Computed values

## As2 In3 P1 (Cmc2$_{1}$)
HSE06 results
calculated lowest direct bandgap: 0.753 eV
lab value: As2 In3 P1 (alloy, F-43m): band gap 0.7 eV (0 K, transmission edge and photoluminescence)

## lead(II) iodide, isolated sheet, biaxially strained in plane by +2%
PBE+D3(BJ) results
VBM depth below vacuum: 6.5 eV